According to HSE06+D3, C$_4$H$_8$N$_2$O$_4$ (C2/m, monoclinic) (at 4 GPa) (remark: doubtful: two programs disagree under rVV10) has a cell length c of 3.710 angstrom. Experiment gives C4H8N2O4 (C2/m) a = 8.205, b = 10.506, c = 4.146 Å (X-ray diffraction, on the paper's own axes).

According to LAK, Sn$_2$MgO$_3$ (P3m1, trigonal) has a calculated bandgap of 1.54 eV.

At the DD-PBE0 level, PbMoO4 (I41/amd) shows a calculated lowest direct band-gap energy E$_{dir}$ of 4.728 eV.

At the r2SCAN-L level, Ni$_3$Hf (Pmmn, orthorhombic) shows an E$_{form}$ of -0.46 eV per atom. In experiments on Ni3Hf (P63/mmc), the formation enthalpy is -200 kJ/mol, or -0.52 eV per atom.

At the PBEsol level, AgHf (P4/nmm, tetragonal) (sheared by +2.25% between the [100] and [001] axes) shows a spectral reflectance at 589 nm of 56.49 %, a n at 589 nm of 3.822, an imaginary part of the refractive index at 589 nm of 3.448, a n at 193 nm of 1.798 and an imaginary part of the refractive index at 193 nm of 1.945.

According to PBEsol, AgGdOTe (P4/nmm, tetragonal) has a bulk modulus of 77 GPa.

According to PBEsol+DMFT, CrN (I4/mmm, tetragonal) has a max. long-lived d moment (PM state) of 2.761 μ_B and a max. instantaneous d moment of 2.986 μ_B.

According to PBEsol, MnV$_{11}$ (Immm, orthorhombic) has a softest optical mode frequency at q = 0 (negative if unstable) of 154.2 1/cm.

According to r²SCAN, Nb$_2$Zr$_2$Ge$_3$ (C2/m, monoclinic) (biaxial ε$_∥$ = +1.5%, (001) plane) has a cell volume per atom of 18.9 A^3/atom.

At the r²SCAN level, ZnMo$_2$O$_4$ (Fd$\bar{3}$m, cubic) (uniaxial strain ε = -0.75% along [110]) shows a calculated bandgap of 0.00 eV.

At the v2-sregTM level, VSe (P6$_3$/mmc, hexagonal) (biaxial ε$_∥$ = -2.4%, (10$\bar{1}$0) plane) (remark: not the ground state) shows an average DOS within approximately ±0.2 eV of the Fermi level of 0.456 states/eV per atom, an average Fermi velocity of 3.360 10⁵ m/s, a spin polarization ratio near the Fermi energy of 16.79 % and a highest spin magnetic moment among all atomic sites of 2.329 μ_B.

According to GW (G₀W₀@HSE06), Ga$_2$AlIn$_5$PAs$_7$ (Pm, monoclinic) (-4.5% (100) biaxial strain, out-of-plane dimension fixed) has a calculated bandgap of 1.21 eV.

At the HSE06 level, Nb3MoC4 (I4/mmm) (remark: without LO-TO splitting) shows a highest optical phonon frequency at Γ of 623 1/cm.

According to PET-OMat-S+D3(BJ) (machine-learned potential), SnSSe (Ima2, orthorhombic) has a cell volume per atom of 30.3 A^3/atom.

At the PBEsol level, TiZrGe$_2$O$_8$ (I$\bar{4}$, tetragonal) (biaxial ε$_∥$ = +1.2%, (001) plane) shows a cell volume per atom of 10.0 A^3/atom.

According to r²SCAN, Nb2AlSn3 (Fdd2) has a cell volume per atom of 22.0 A^3/atom.